Calculated properties

DFT (PBEsol) predicts that Sr2MgSe3 (P-3m1) has a static relative permittivity of 14.
r2SCAN meta-GGA gives SrSiF6 (R-3) a static relative permittivity of 5.
r2SCAN+D3(BJ) gives Rb4SeSO6 (P3m1) a static relative permittivity of 7.
r2SCAN meta-GGA predicts that Na2LaO6I (R-3) (+2% biaxial strain in the (11-20) plane, other dimensions held) has a static relative permittivity of 18.
r2SCAN meta-GGA predicts that SrMg2P2O8 (R-3) has a static relative permittivity of 11.
PBEsol+D3(BJ) gives wurtzite MgSe a static relative permittivity of 7.
r2SCAN meta-GGA predicts that LaAuO2 (R-3m) (under an applied pressure of 8 GPa) has a static relative permittivity of 11.
DFT (PBEsol) gives Pb3CdSe4 (C2/m) (ε_biax = -2.25% in the (010) plane, all other strains zero) (remark: doubtful) a static relative permittivity of 69.
r2SCAN+D4 predicts that CdInGaSe2Te2 (C2) has a static relative permittivity of 11.
r2SCAN+D4 predicts that B2 KH (+2.4% (001) biaxial strain) has a static relative permittivity of 11.
r2SCAN meta-GGA predicts that Na2CdSnO4 (I-4) has a static relative permittivity of 6.
r2SCAN meta-GGA gives KAlC2O6 (R-3) a static relative permittivity of 6.
DFT (PBEsol) predicts that RbLiCl2 (P4/nmm) (uniaxial strain ε = +0.8% along [001]) has a static relative permittivity of 7.
r2SCAN meta-GGA gives Ga2SeTe2 (Imm2) a static relative permittivity of 11.
DFT (PBEsol) predicts that CsTlO2 (R-3m) (-1.5% (0001) biaxial strain) has a static relative permittivity of 16.
r2SCAN+D4 predicts that Cs2SrCdCl6 (Fm-3m) (-1.6% (110) biaxial strain) has a static relative permittivity of 10.
r2SCAN meta-GGA predicts that Li2ClBr (I-42d) has a static relative permittivity of 5.
r2SCAN meta-GGA gives Sr2ZnO2Br2 (C2/m) (-1% (100) biaxial strain) a static relative permittivity of 10.
r2SCAN+D3(BJ)-ATM gives Sn3GeO8 (P-4m2) (+2% (110) biaxial strain) a static relative permittivity of 14.
r2SCAN meta-GGA gives Sn2SeS3 (C2) a static relative permittivity of 9.
DFT (PBEsol) gives Hf2CN4 (P-3m1) a static relative permittivity of 18.
r2SCAN+D3(BJ)-ATM gives KLaSe2 (P63/mmc) a static relative permittivity of 12.
DFT (PBEsol) predicts that CdZn3S2Se2 (R3m) (at the lattice parameters of MgZn3S2Se2) (remark: doubtful) has a static relative permittivity of 10.
DFT (PBEsol) gives GeO2 (C2/c) a static relative permittivity of 7. As measured, GeO2 (P42/mnm) has a static permittivity of 14.5 (single crystal, in the basal plane, infrared reflectance).
DFT (PBEsol) predicts that Bi2Sb4O8Te (P-1) has a static relative permittivity of 34.
r2SCAN meta-GGA predicts that Na6OS2 (P-3m1) has a static relative permittivity of 19.
DFT (PBEsol) gives AuGaS2 (R-3m) a static relative permittivity of 14.
DFT (PBEsol) predicts that Sr2P2O7 (C2/m) has a static relative permittivity of 8. Experiment gives Sr2P2O7 (α, Pnma) a static permittivity of 7.1 (ceramic, at microwave frequency).
DFT (PBEsol) gives NaIO3 (R3m) a static relative permittivity of 9.
r2SCAN meta-GGA predicts that Ba3SeTe2 (Immm) has a static relative permittivity of 12.
r2SCAN meta-GGA predicts that ZnAl4As4S (R3m) (+1.6% (0001) biaxial strain) has a static relative permittivity of 10.
r2SCAN+D3(BJ) predicts that Na2AsPS4 (P1) (uniaxial strain ε = +2% along [001]) has a static relative permittivity of 8.